ordered Hg0.25Cd0.75S0.75Te0.25 [R3m, #160] | DFT (PBEsol) | calculated electronic band gap: 0.00 eV
HfSnSSe3 [Cm, #8] | r2SCAN+rVV10 (remark: doubtful) | average electron effective mass: 0.40 m₀
Sr2ScAuO6 [Fm-3m] | DFT (r2SCAN) (remark: without LO-TO splitting) | top zone-centre optical mode: 794 cm-1
copper(I) chromite [Cmcm, #63], at a pressure of 6 GPa | DFT (PBEsol) | cell volume per atom: 10.0 Å³/atom [experiment: CuCrO2 (R-3m) at ambient pressure: volume = 10.91 Å³/atom (diffraction)]
Y2IrPdC [P4/mmm, #123] | DFT (PBEsol) | lowest zone-centre optic mode frequency (negative when imaginary): 28.06 cm-1
TiPt2 [Immm, #71] | hybrid DFT (HSE06) | calculated electronic band gap: 0.00 eV
HfZrAg10 [I4/mmm] | r2SCAN+rVV10 | calculated electronic band gap: 0.00 eV
NbSbP2O10 [P4mm, #99] | DFT (PBEsol) | incompressibility: 151 GPa
Ba5P4 [Cmce, #64] | DD-r2SCANH | calculated electronic band gap: 1.77 eV
CdSnGeZnO4 [Pm] | DFT (r2SCAN) (remark: without LO-TO splitting) | top zone-centre optical mode: 617 cm-1
MgCd2HgTe4 [Pm] | BEEF-vdW | directional harmonic mean hole mass ⟨1/m_h*⟩⁻¹: 0.137 m₀ | Voigt–Reuss–Hill shear modulus: 11.96 GPa | Young's modulus E in the Hill approximation: 31.86 GPa | Poisson's ratio (Voigt–Reuss–Hill average): 0.332 | polycrystalline P-wave velocity: 2.968 km/s
MgPt2In [I4/mmm, #139] | LDA (VWN) | density of states within about 0.2 eV of the Fermi energy: 0.256 states/eV per atom | avg. Fermi velocity v_F: 9.738 10⁵ m/s
K3Na6As2P [Immm, #71] | PET-OMat-S (machine-learned potential) (remark: without LO-TO splitting) | top zone-centre optical mode: 198 cm-1
Mg2PbSnS4 [P2/m] | DFT (PBEsol) | incompressibility: 68 GPa
SrPt2Au3 [P6/mmm, #191] | SevenNet-l3i5 (machine-learned potential) | enthalpy of formation: -0.40 eV atom⁻¹
MgSbSe2Br [C2/m, #12] | DFT (PBEsol) | calculated min. direct gap: 1.682 eV
Cs2GeP2 [Ibam] | DFT (LDA) | cell volume per atom: 31.8 Å³/atom
Mg3CdS4 [P-43m] | PET-OMAD-S (machine-learned potential) | average lattice thermal conductivity at 300 K: 8.302 W/(m·K) | lattice thermal conductivity (κ_xx + κ_yy + κ_zz)/3 at 300 K with one isotope per element: 8.521 W/(m·K)
SrPdH6 [R-3m, #166] | DFT (r2SCAN) | lowest zone-centre optic mode frequency (negative when imaginary): 88.82 cm-1
La4PdPtSi6 [C2] | OFR2 | density of states within about 0.4 eV of the Fermi energy: 0.473 states/eV per atom | E_mix (ref. La2PdSi3 and La2PtSi3, both Imm2): -0.479 meV per atom
MgNiAgIn [F-43m, #216] | hybrid DFT (HSE06) | incompressibility: 94 GPa
Ag2CdGeTe2Se2 [C2, #5] | DFT (r2SCAN) | lattice constant a: 13.77 Å | lattice parameter b: 6.134 Å | c-axis lattice parameter: 6.106 Å | density ρ: 5.792 g cm⁻³ | average nearest-neighbor distance: 2.549 Å | angle β between the conventional lattice vectors a and c: 115.2 deg
Ba2ZnSeO6 [Fm-3m, #225], ε_biax = +2.4% in the (001) plane, all other strains zero | vdW-DF3-opt1 | E_strained − E_unstrained: 10.38 meV per atom | average of the two in-plane principal stresses (tension taken as positive): 5.236 GPa
Cs2MoOF5 [I4mm] | DFT (r2SCAN) | average electron effective mass: 5.58 m₀
Ag2RuBr6 [Fm-3m] | DFT (r2SCAN) (remark: not the ground state) | cell volume per atom: 27.1 Å³/atom
LiS8 [P-1, #2] | HSE06+D3(BJ) | calculated electronic band gap: 0.00 eV
Mo4Ag [I4/m, #87] | rev-vdW-DF2 | density of states within about 0.2 eV of the Fermi energy: 0.953 states/eV per atom
LiBa4CuC2O10 [I-42m, #121], [100] axis strained by +1.5%, remaining dimensions unchanged | hybrid DFT (HSE06) (remark: without LO-TO splitting) | top zone-centre optical mode: 1496 cm-1
Ti2CN4 [P-3m1, #164] | hybrid DFT (HSE06) (remark: doubtful) | enthalpy of formation: -0.92 eV atom⁻¹
SrCa2As2 [P-3m1, #164] | DFT (PBEsol) | directional harmonic mean hole mass ⟨1/m_h*⟩⁻¹: 0.493 m₀ | Voigt–Reuss–Hill shear modulus: 21.70 GPa | Young's modulus E in the Hill approximation: 55.04 GPa | elastic stiffness c11: 72.25 GPa | elastic stiffness c12: 32.59 GPa
Sc6Al2O [Fm-3m, #225] | hybrid DFT (HSE06) | calculated electronic band gap: 0.00 eV
Na2Ag2TiS4 [C222, #21] | PET-MAD-S 1.6 (machine-learned potential) | cell volume per atom: 24.0 Å³/atom